Calculated properties

With PBEsol+D3(BJ)-ATM, we obtain for BeCdO₂ in I4̄2d, tetragonal (at 12 GPa) a static k value of 11.2.

With PET-OMat-S (machine-learned potential), we obtain for CaAuSb in P63mc (+2.4% uniaxial strain along [1-100]) an average volume per atom of 25.4 Å³/atom. When unstrained CaAuSb (P63/mmc) is measured, the volume is 23.85 Å³/atom (diffraction).

With r2SCAN, we obtain for ordered AgAl₀.₅Ga₀.₅S₂ in I4̄, tetragonal a hole conductivity effective mass (directional harmonic mean) of 0.758 m0.

With WC, we obtain for Na₃InP₂ in Ibam, orthorhombic (-1% biaxial strain in the (001) plane) a calculated bandgap of 0.85 eV. As measured, unstrained Na3InP2 (P21/c) has a band gap of 1.37 eV (powder, UV-Vis reflectance).